Computed values

Crystal, Symmetry, Case, experimental value, Theory, V/N [Å³ per atom]
Ge1 Ir3 Pd1 Si1, Pmma, at 3 GPa, -, GGA-PBE, 14.4
Ca3 O2 Se1, P-3m1, -, -, r²SCAN, 17.5
B2 CuZr, -, +1.5% biaxial strain in the (111) plane, -, LDA, 16.5
zinc-blende InBi, -, +1% biaxial strain in the (110) plane, unstrained InBi (P4/nmm): volume = 29.88 Å³/atom (diffraction), PET-OMat-S (machine-learned potential), 40.9